Ni$_5$Pd$_3$Si$_8$ [Pm] / PW91 (remark: doubtful: it includes the strain energy of another functional's geometry) / E$_{form}$ -0.45 eV atom⁻¹
GaAlCu$_2$O$_4$ [P$\bar{3}$m1] / r2SCAN0 / calculated energy gap 3.68 eV [experiment: CuAl0.5Ga0.5O2 (alloy, R-3m): band gap 2.84 eV (optical absorption)]
ordered Ga$_{0.5}$Al$_{1.5}$O$_3$ [Cm], +1.6% uniaxial strain along [001] / GLLB-SC / hole eff. mass (directional harmonic avg.) 3.599 m_0
ordered AlAs$_{0.5}$Sb$_{0.5}$ [P3m1] / PBE0 / calculated minimum vertical band gap 1.456 eV